monoclinic InK<sub>2</sub>O<sub>4</sub>Tl (P2/m, no. 10), substitutional Ga impurity at the In site, 1/4 substitution
functional: SevenNet-l3i5+D3(BJ) (machine-learned potential)
substitution energy: 0.01 eV

rhombohedral HfO<sub>6</sub>SiSn<sub>2</sub> (R3, no. 146), 2D sheet, 3 ML
functional: rMS-RPBEl
calculated band gap: 2.39 eV

LaPt6Ge3Si (P-6m2), Al substituting for Pt (11-fold site), 1 in 18
functional: BEEF-vdW
density of states within about 0.4 eV of the Fermi level: 0.438 states/eV per atom

orthorhombic ordered InP<sub>0.5</sub>As<sub>0.5</sub> (Pmn2<sub>1</sub>, no. 31), (100) face, t<sub>film</sub> = 10.6 Å
functional: HISS
electron affinity: 3.88 eV

cubic Au<sub>2</sub>GaZr (Fm-3m, no. 225)
functional: TM
density of states within about 0.4 eV of the Fermi level: 0.361 states/eV per atom

tetragonal Mo<sub>2</sub>N<sub>3</sub>Ti<sub>2</sub> (I4/mmm, no. 139), (100) face, t<sub>film</sub> = 6.3 Å
functional: DFT-r2SCAN
work function: 3.29 eV

monoclinic La<sub>2</sub>NSnY (P2/m, no. 10)
functional: DFT-r2SCAN
density of states within about 0.4 eV of the Fermi level: 0.706 states/eV per atom

PtPd3Ni4 (I4/mmm), (100) surface, 9.4 Å film
functional: r²SCAN+rVV10
density of states within about 0.2 eV of the Fermi level: 0.996 states/eV per atom
spin polarisation near the Fermi level: -69.84 %
largest spin moment on one atom: 1.121 μB

monoclinic AlAs<sub>3</sub>In<sub>4</sub>N<sub>2</sub> (Cm, no. 8), substitutional Cd impurity at the In site (next to 4 As), 1/12 substitution
functional: GAM
substitution energy: 0.53 eV

alpha-Cr<sub>2</sub>Zr, substitutional W impurity at the Zr site, 1/8 substitution
functional: r²SCAN+rVV10
remark: doubtful: the average over energy may be far from the value at the Fermi level itself, and can even change the other way
density of states within about 0.4 eV of the Fermi level: 0.688 states/eV per atom

YbCdSn (P-62m), (10-10) surface, 6.5 Å film
functional: DFT-HSE06
density of states within about 0.2 eV of the Fermi level: 0.613 states/eV per atom

Sc2AuGa3 (P3m1), (11-20) surface, 6.5 Å film
functional: AM05
work function: 3.99 eV

rhombohedral Ca<sub>4</sub>Pt<sub>3</sub> (R-3m, no. 166), (10-11) face, t<sub>film</sub> = 8.3 Å
functional: DFT-r2SCAN
surface energy: 0.90 J/m2

orthorhombic AsCdPSr<sub>2</sub> (Cmc2<sub>1</sub>, no. 36)
functional: DFT-HSE06
calculated band gap: 1.32 eV

orthorhombic ordered Ta<sub>0.6</sub>Nb<sub>0.4</sub>C (Immm, no. 71), (010) face, t<sub>film</sub> = 8.9 Å
functional: DFT-PBEsol
surface energy: 1.79 J/m2

monoclinic Al<sub>6</sub>Ti (C2/m, no. 12), (100) face, t<sub>film</sub> = 14.2 Å
functional: HSEsol
work function: 3.89 eV

hexagonal Co<sub>3</sub>Ta (P6<sub>3</sub>/mmc, no. 194), substitutional Rh impurity at the Co site, 1/18 substitution
functional: DFT-r2SCAN
lattice constant a: 5.141 Å
lattice constant c: 4.136 Å
mean distance from the doped site to its 12 nearest neighbours: 2.584 Å
change in volume per atom: 1.515 %

tetragonal IrMo (P4/mmm, no. 123), (110) face, t<sub>film</sub> = 5.8 Å
functional: DFT-r2SCAN
density of states within about 0.2 eV of the Fermi level: 1.044 states/eV per atom

monoclinic ordered AlP<sub>0.8</sub>Sb<sub>0.2</sub> (Cm, no. 8), neutral P vacancy (site 3 of 4), simulation box of 50 atoms
functional: DFT (LDA)
remark: doubtful
net spin moment of the cell: 0.222 μB
largest spin moment on one atom: 0.018 μB

TaCoNiAl (F-43m)
functional: rMS-RPBEl
density of states within about 0.4 eV of the Fermi level: 0.866 states/eV per atom

monoclinic FeMnV<sub>6</sub>Zr (Cm, no. 8)
functional: MS-B86bl
remark: doubtful: it includes the strain energy of another functional's geometry
energy of mixing from ZrV6Mn2 and ZrV6Fe2 in the C2/m structure: -1.001 meV/atom

O<sub>4</sub>SiZn<sub>2</sub> phase II
functional: SevenNet-0 (machine-learned potential)
volume: 11.8 Å³/atom
observed: O4SiZn2 (R-3): volume 12.52 Å³/atom (diffraction)

hexagonal ordered LaNiAs<sub>0.5</sub>P<sub>0.5</sub> (P-6m2, no. 187)
functional: DFT-r2SCAN
volume: 19.8 Å³/atom

tetragonal Fe<sub>2</sub>Ge (I4/mmm, no. 139), (100) face, t<sub>film</sub> = 7.6 Å
functional: HISS
calculated band gap: 0.00 eV

CuGePSe (R3m), neutral Se-on-Cu antisite, 28-atom cell, from the pure elements
functional: PET-OMat-S (machine-learned potential)
defect formation energy: 2.17 eV

cubic Ni<sub>3</sub>PtSi<sub>8</sub> (Pm-3m, no. 221)
functional: MACE-MPA-0 (machine-learned potential)
transverse speed of sound in a polycrystal: 2.482 km/s
elastic Debye temperature: 344.6 K

rhombohedral AsGa<sub>7</sub>P<sub>6</sub> (R3, no. 146), substitutional Sn impurity at the Ga site (site 3 of 3), 1/14 substitution
functional: DFT (LDA)
remark: doubtful: it includes the strain energy of another functional's geometry
substitution energy: 1.67 eV

trigonal In<sub>3</sub>Pd<sub>2</sub> (P-3m1, no. 164), substitutional Y impurity at the Pd site, 8.33% Y-doped
functional: r²SCAN+rVV10
density of states within about 0.4 eV of the Fermi level: 0.304 states/eV per atom

tetragonal HfPt<sub>9</sub>Sn<sub>2</sub> (P4/mmm, no. 123), substitutional Cu impurity at the Pt site (site 3 of 4), 1/36 substitution
functional: DFT-PBEsol
substitution energy: 0.33 eV

rhombohedral CaHfSb<sub>2</sub> (R-3m, no. 166)
functional: PET-OMat-S (machine-learned potential)
volume: 28.1 Å³/atom

tetragonal AgCuSb (I4/mmm, no. 139), (100) face, t<sub>film</sub> = 8.3 Å
functional: DFT-r2SCAN
work function: 4.38 eV

orthorhombic BiLa<sub>3</sub>O<sub>7</sub> (Cmcm, no. 63), substitutional Ca impurity at the La site (7-fold site), 1/12 substitution
functional: DFT-r2SCAN
net spin moment of the cell: 1 μB
largest spin moment on one atom: 0.648 μB